First-principles data

Within r2SCAN, DyCd (space group Pm-3m, #221) is found to have a mean energy of a set of vacancies of 1.43 eV.

Within r2SCAN, the neutral Va_O defect in Gd3BiO3 (space group C2/m, #12) (O-rich) is found to have a formation energy of 6.55 eV.

Gd2NCl2 (space group P-3m1, #164) was studied in r²SCAN+rVV10, where its volume equals 21.1 Å³/atom.

Within HSE06, Tl2Ti4O9 (space group C2/m, #12) is found to have a magnetic moment of 0.00 μB/atom.

Within r2SCAN, La8Ga2Ti2O19 (space group P-1, #2) is found to have a magnetic moment of 0.00 μB/atom.

ScAu2Al (space group Fm-3m, #225) was studied in r2SCAN, where its volume equals 17.5 Å³/atom.

Within r2SCAN, Mn8Co (space group I4/mmm, #139) is found to have a bulk modulus of 92 GPa.

Within r2SCAN, the (112) facet of Ba5Sc6O14 (space group Cmc2_1, #36) (remark: perhaps lowered by a distortion) is found to have a surface energy of 0.91 J/m2.

Within r2SCAN, Np2Ir3Ga (space group P6_3/mmc, #194) is found to have a shear modulus of 70 GPa and a Young's modulus of 186 GPa.

Within HSE06, CaCdO2 (space group P4/mmm, #123) is found to have a calculated band gap of 1.79 eV. Experimentally, Cd0.5Ca0.5O (alloy, Fm-3m) has an optical gap of 2.83 eV.

Ca7Ag16InTe16 (space group P-3m1, #164) was studied in HSEsol, where its volume equals 26.6 Å³/atom.

The (201) surface of Sc8Ni2Ru (space group C2/m) (no spin) was studied in r2SCAN, where its surface energy equals 1.32 J/m2.

The (101) facet of AgCuZnSnTe4 (space group I-4, #82) was studied in r2SCAN, where its surface energy equals 0.34 J/m2.

lithium silicofluoride (space group Fm-3m, #225) was studied in PBE0, where its volume equals 10.9 Å³/atom.

half-Heusler HoNiBi was studied in r2SCAN, where its volume equals 21.9 Å³/atom.

Ta2GaN (space group P6_3/mmc, #194) was studied in r2SCAN, where its magnetic moment equals 0.00 μB/atom.

Within HSE06, Y5Ga2Sb (space group I4/mcm, #140) is found to have a calculated band gap of 0.00 eV.

The (100) facet of GaAl3As4 (space group P-43m, #215) was studied in the study of adsorption in HSE06 (starting from r²SCAN's structures), where its adsorption energy of S by HSE06 equals -0.18 eV.

Bi3GaO6 (space group Cmc2_1, #36) was studied in r²SCANh, where its formation energy equals -1.40 eV/atom.

Within r2SCAN, the (110) facet of B2 PtAl (space group Pm-3m, #221) is found to have a work function of 4.84 eV.

Within r2SCAN, the (100) surface of ZnMn2Te4 (space group Fd-3m) is found to have an adsorption energy of H by r2SCAN of 0.19 eV.

Eu4H9 (space group I4/mmm, #139) was studied in HSE06 (remark: the magnetic order is undecided), where its magnetic moment equals 2.08 μB/atom.

V4Ga2N (space group I41/amd) was studied in r²SCAN+rVV10, where its largest atomic moment equals 0.86 μB, its magnetisation equals 0.31 T, its size of the spin polarisation at Fermi level equals 14 % and its lead of parallel spins over the best other order equals -18 meV per magnetic atom.

Ba7Ga32SnO56 (space group C2) was studied in HSE06, where its calculated band gap equals 3.64 eV.

Within HSE06, Sr3Hf2O7 (space group Ccce, #68) is found to have a calculated band gap of 5.69 eV.

Within r²SCAN+rVV10, the (100) facet of cubic perovskite barium lead oxide is found to have a work function of 4.31 eV.

RhAl2 (space group Fd-3m, #227) was studied in r2SCAN, where its bulk modulus equals 142 GPa.

Within RPBE, the (11-20) facet of TiVO3 (space group R-3, #148) is found to have an adsorption energy of whole N2 in RPBE of -0.34 eV.

ScGa (space group Cmcm, #63) (no spin) was studied in r²SCAN+rVV10, where its formation energy equals -0.69 eV/atom.

The (130) facet of Nb3Ga (space group P4_2/n, #86) was studied in r²SCAN+rVV10, where its work function equals 4.14 eV.

Within r²SCAN+rVV10, the (112) facet of ScIrGe (space group Pnma, #62) is found to have a surface energy of 1.96 J/m2.

HgZn15Ge16O48 (space group R3, #146) was studied in r²SCANh, where its formation energy equals -1.73 eV/atom.